{"compound": "Al₃AsNP", "space_group": "No. 156", "system": "Ge_As, 25% Ge doping", "method": "r²SCAN", "lattice constant a [Å]": 3.631, "lattice constant c [Å]": 9.191, "mean distance from the doped site to its 4 nearest neighbours [Å]": 2.392, "change in volume per atom [%]": -0.434}
{"compound": "AlGa₂P₃", "space_group": "No. 156", "method": "GGA-PBEsol", "lattice constant a [Å]": 3.853, "lattice constant c [Å]": 9.434, "density [g/cm³]": 3.550, "mean distance to the nearest neighbour [Å]": 2.357, "shortest distance between two atoms [Å]": 2.353}
{"compound": "HfMoN₂", "space_group": "No. 174", "system": "Zr_Hf (3-fold site), 11.1% Zr doping", "method": "r²SCAN", "lattice constant a [Å]": 5.239, "lattice constant c [Å]": 5.816, "mean distance from the doped site to its 3 nearest neighbours [Å]": 2.117, "change in volume per atom [%]": 0.152}
{"compound": "Al₂C₂Cr₃Zr", "space_group": "No. 156", "system": "vanadium substitutional on Cr (site 1 of 3), 1 in every 12 substituted", "method": "GGA-PBEsol", "lattice constant a [Å]": 2.936, "lattice constant c [Å]": 13.15, "mean distance from the doped site to its 3 nearest neighbours [Å]": 1.982, "change in volume per atom [%]": 0.701}
{"compound": "TaW2Si6", "space_group": "C2/m", "system": "Hf substituting for W, 1 in 6", "method": "GGA-PBE", "lattice constant a [Å]": 8.682, "lattice constant b [Å]": 3.266, "lattice constant c [Å]": 9.789, "mean distance from the doped site to its 10 nearest neighbours [Å]": 2.706, "change in volume per atom [%]": 1.925}
{"compound": "gamma-Bi₂Pt", "method": "r²SCAN", "lattice constant a [Å]": 6.629, "lattice constant c [Å]": 6.343, "expt.": "a = 6.571, c = 6.171 Å (trigonal layered, noncentrosymmetric P31m, single crystal, single-crystal X-ray diffraction)"}
{"compound": "Br₃Sb", "space_group": "No. 148", "method": "r²SCAN+D3(BJ)", "lattice constant a [Å]": 7.172, "lattice constant c [Å]": 19.16}
{"compound": "AlCo₂Si₂", "space_group": "No. 164", "method": "GGA-PBE", "lattice constant a [Å]": 3.930, "lattice constant c [Å]": 4.625, "density [g/cm³]": 5.396, "mean distance to the nearest neighbour [Å]": 2.290, "shortest distance between two atoms [Å]": 2.265}